First-principles data

Crystal; Space group; Case; Theory; Remark; Average volume per atom [A^3/atom]; experiment
InAlSc2Y2N6; #10; (001) in-plane biaxial strain of -1.5%; PBEsol; -; 11.8; -
GaV3Ta3Ge; #146; (10-10) in-plane biaxial strain of -1.5%; PBEsol; -; 14.9; -
PbGe3; #156; -; PET-MAD-S 1.6 (machine-learned potential); -; 27.6; -
MoW2S6O3; #65; pressure: 1 GPa; MACE-MPA-0 (machine-learned potential); -; 22.7; -
Pb2ZrTiO6; Pmm2; +1% biaxial strain in the (001) plane; r2SCAN; -; 13.9; -
Mn2STe; #166; under uniaxial strain of +2.4% in the [0001] direction; PET-OMat-S (machine-learned potential); -; 19.4; -
clausthalite (lead(II) selenide); -; (111) in-plane biaxial strain of -1%; PBEsol; -; 28.1; unstrained PbSe (Fm-3m): volume 28.67 Å³/atom (298 K, diffraction)
CuAuHf4; #12; (001) in-plane biaxial strain of -2%; PBE; -; 19.3; -
D022 titanium trialuminide; -; -; PBE; -; 15.9; -
Mg2CdCaSe4; Cm; -; r2SCAN; -; 29.0; -
GaSbP2; #115; -; optB88-vdW; -; 26.1; -
In4N3As; Amm2; +2% biaxial strain in the (010) plane; GFN1-xTB (tight binding); -; 19.8; -
Zr2HfSiO8; #12; under uniaxial strain of -2% in the [100] direction; PBEsol; -; 11.2; -
Gd2SiMoO8; #82; -; CHGNet 0.3.0 (machine-learned potential); -; 12.4; -
Al3GaO6; #148; (0001) in-plane biaxial strain of -2%; PBEsol; -; 9.2; -
Pt3TaSSe7; #156; -; rev-vdW-DF2; -; 21.3; -
GeSiO4; C2; +2.4% uniaxial strain along [100]; PBE; -; 16.6; -
fluorite-type nickel disilicide; -; -; MACE-MPA-0 (machine-learned potential); -; 13.5; volume 13.17 Å³/atom (diffraction)
sodium metaantimonate; #127; pressure: 8 GPa; PET-OMAD-S (machine-learned potential); -; 11.1; NaSbO3 (R-3) at ambient pressure: volume 12.92 Å³/atom (diffraction)
AgMn3N; #115; (001) in-plane biaxial strain of -1.5%; PBE; -; 12.2; unstrained AgMn3N (Pm-3m): volume 12.99 Å³/atom (diffraction)
indium(II) sulfide; #12; -; PBE+D3(BJ); -; 23.0; InS (Pnnm): volume 23.29 Å³/atom (diffraction)
SnMoS2Se2; P3m1; -1.6% biaxial strain in the (0001) plane; PBE+D3(BJ); doubtful: the k-mesh, or the interpolation on it, may be too coarse; 20.6; -
Fe5Sn2As; Pbam; -; PBE; -; 14.4; -
vanadyl molybdate; #107; -; revPBE; -; 16.9; VMoO5 (P4/n): volume 13.30 Å³/atom (diffraction)